1. InGaN2 (P-4m2), -2% biaxial strain in the (100) plane: r2SCAN unit-cell edge length c 4.702 angstrom, density 6.747 g/cm³, ⟨dNN⟩ 2.000 angstrom, distance from indium to the closest atom in its first coordination shell 2.124 angstrom, maximum distance from In to its first-shell neighbors 2.130 angstrom, out-of-plane strain normal to (100) 1.473 %
2. tin diselenide (I-42d), -1.5% strain applied along the [110] axis: HSE06 volume per atom 33.2 A^3/atom; vs experiment: unstrained SnSe2 (P-3m1): volume = 25.73 Å³/atom (diffraction)
3. ordered TiS₀.₅Se₀.₅Te (P3m1), under biaxial strain of -3.6% in the (0001) plane: r2SCAN+rVV10 lattice constant a 3.486 angstrom, unit-cell edge length c 13.11 angstrom, density 5.561 g/cm³, ⟨dNN⟩ 2.551 angstrom, distance from sulfur to the closest atom in its first coordination shell 2.385 angstrom, maximum distance from S to its first-shell neighbors 2.385 angstrom
4. Ca1 Ir2 Ti1 (P4/mmm): MACE-MPA-0 (machine-learned potential) lowest ω_opt(Γ) (< 0 if imaginary) 72.74 cm^-1
5. H1 N1 Zn2 (R-3m): PET-OMAD-S (machine-learned potential) volume per atom 9.6 A^3/atom
6. Cs1 Mg1 Na1 Se2 (I-4m2): HSE12 strong-absorption onset (α = 10 μm⁻¹) 4.461 eV, reflectivity at 589 nm 11.90 %, refractive index at 589 nm 2.054, k (589 nm) 0.000, refractive index at 193 nm 2.141, k (193 nm) 1.229
7. Ba2 Bi2 Cd1 (Cmc2₁): vdW-DF-cx (remark: doubtful: it includes the strain energy of another functional's geometry) formation energy from the elements -0.85 eV per atom
8. ordered Ga₀.₂₅Al₀.₇₅As₀.₂₅P₀.₇₅ (P3m1): r2SCAN+SOC formation energy from the elements -0.66 eV per atom
9. Cl5 Cs2 I1 Sn1 (I4mm): PBEsol+D3 volume per atom 32.8 A^3/atom
10. ordered Mg₀.₂₅Zn₀.₅Cd₀.₂₅S₀.₅Se₀.₅ (Pm): PBEsol longitudinal acoustic velocity (polycrystalline average) 4.541 km/s, isotropic aggregate VS 2.236 km/s, θD from the mean sound velocity 263.1 K
11. Ca6MgCd3Ga2 (I4mm): HSE06 formation energy from the elements -0.32 eV per atom
12. ordered Sn₀.₁Si₀.₉ (I-4): PBEsol C13 58.32 GPa, C33 143.5 GPa, C44 67.74 GPa, Poisson's ratio (Hill) 0.234, Vickers hardness predicted by an empirical model 8.459 GPa, longitudinal acoustic velocity (polycrystalline average) 7.443 km/s
13. Rh1 Sc1 Zn2 (I4/mmm): PBEsol (remark: without LO-TO splitting) ω_max(Γ) 284 cm^-1
14. ordered Ga₀.₇₅In₀.₂₅As₀.₅Sb₀.₅ (Pmm2): PET-OMAD-S (machine-learned potential) lowest ω_opt(Γ) (< 0 if imaginary) 42.49 cm^-1
15. cubic zinc sulphide, +1% strain applied along the [001] axis: r2SCAN (remark: without LO-TO splitting) ω_max(Γ) 273 cm^-1; vs experiment: unstrained ZnS (F-43m): highest zone-centre phonon = 276.9 cm⁻¹ (inelastic neutron scattering at room temperature)
16. Pb1 Sr2 (Fm-3m): LDA calculated Eg (direct) 0.411 eV